DFT results

With DD-RSH-CAM, we obtain for Ba4SiGeS4Se4 (No. 6) (+1.5% uniaxial strain along [010], other dimensions held) a calculated electronic band gap of 3.91 eV. With HSE06, we obtain for Mg2HgSTe2 (No. 44) a calculated electronic band gap of 1.76 eV. Calculations on Ni3CuPt2 (No. 12) with PBEsol+DMFT yield a calculated electronic band gap of 0.00 eV. Calculations on ZrNi4Zn (No. 216) with HSE12+SOC yield a calculated electronic band gap of 0.00 eV. With LDA, we obtain for In2GaAlAs2P2 (No. 8) a calculated electronic band gap of 0.74 eV. When N2 (Pa-3) is measured, the optical gap is 8.5 eV (film, 6 K, VUV absorption). With QSGW, we obtain for N (elemental nitrogen) (No. 2) (at 2 GPa) a calculated electronic band gap of 13.39 eV. Experimentally, ZnS (phase not stated) has a band gap of 3.54 eV (bulk). With EV93, we obtain for ZnS (P3m1) a calculated electronic band gap of 2.79 eV. Calculations on Hf2Zr2C (No. 123) with HSE06 yield a calculated electronic band gap of 0.00 eV. With HSE06, we obtain for AgCd2AlSe4 (No. 82) (at 2 GPa) a calculated electronic band gap of 1.82 eV. With DD-RSH-CAM, we obtain for In6P5As (No. 25) a calculated electronic band gap of 1.10 eV. With HSE06, we obtain for HfTa3Pd2Si4 (No. 8) a calculated electronic band gap of 0.00 eV. With HSE06, we obtain for ZrWC (No. 189) a calculated electronic band gap of 0.00 eV. Calculations on Sb4Se4BrCl3 (No. 156) with HSE06+D3 yield a calculated electronic band gap of 1.51 eV. Calculations on In2Al2N3P (No. 8) (+1% uniaxial strain along [001]) with r2SCAN (remark: doubtful: the gap is so narrow that the bands may be crossed or inverted) yield a calculated electronic band gap of 0.02 eV. Experiment gives unstrained Pb2ScNbO6 (alloy, Pm-3m) a band gap of 3.2 eV (optical absorption edge). With HSE06, we obtain for Pb2ScNbO6 (PSN) (No. 225) (on the lattice of Pb2AlNbO6) a calculated electronic band gap of 3.62 eV. Calculations on InAl2GaBAs5 (No. 8) (+1% biaxial strain in the (001) plane) with HSE06 yield a calculated electronic band gap of 1.26 eV. With r2SCAN, we obtain for CaLi2As2 (P-3m1) a calculated electronic band gap of 0.00 eV. With PBEsol, we obtain for GaAl2P3 (No. 156) (at 0.5 GPa) a calculated electronic band gap of 1.41 eV. Experiment gives CuAl0.5Ga0.5Se2 (alloy) a band gap of 2.21 eV (single crystal, 10 K, from A exciton series, wavelength-modulated reflectivity). With DD-r²SCANH, we obtain for Cu2GaAlSe4 (No. 82) a calculated electronic band gap of 1.82 eV. Calculations on SrLa2Cu (No. 99) (on the lattice of SrLa2Ag) with HSE03 yield a calculated electronic band gap of 0.00 eV. As measured, unstrained AgInTe2 (I-42d) has a band gap of 0.96 eV. With GLLB-SC, we obtain for AgInTe2 (I-42m) (-1% biaxial strain in the (110) plane) a calculated electronic band gap of 1.74 eV. With vdW-DF-C09, we obtain for CsAsS2 (No. 166) a calculated electronic band gap of 0.87 eV. Calculations on Mg2HgZn3Te6 (No. 156) with r²SCAN+rVV10 yield a calculated electronic band gap of 0.98 eV. With LDA, we obtain for NaLi3B2F10 (No. 12) (+1% biaxial strain in the (001) plane) a calculated electronic band gap of 7.04 eV. Calculations on ordered Ga0.2Al0.8N (No. 71) (+3% uniaxial strain along [010]) with HSE06 yield a calculated electronic band gap of 4.21 eV. Calculations on PdP2O6 (No. 53) (-1.5% uniaxial strain along [100]) with HSE06 yield a calculated electronic band gap of 4.05 eV. With r²SCANh, we obtain for Al2B3P4As (R3m) a calculated electronic band gap of 1.24 eV. Calculations on Hf2MoSiC4 (P3m1) (+1.5% uniaxial strain along [1-100]) with AM05 yield a calculated electronic band gap of 0.00 eV. Experimentally, unstrained CsF (Fm-3m) has a band gap of 9.9 eV. With PBEsol, we obtain for rocksalt caesium fluoride (+0.75% biaxial strain in the (001) plane) a calculated electronic band gap of 5.34 eV. With HSE06, we obtain for KNdSe2 (R-3m) a calculated electronic band gap of 2.67 eV. Calculations on Sc3VRu4 (No. 123) with HSE12 yield a calculated electronic band gap of 0.00 eV. With SCAN, we obtain for Li2TlAsS4 (No. 121) a calculated electronic band gap of 1.64 eV.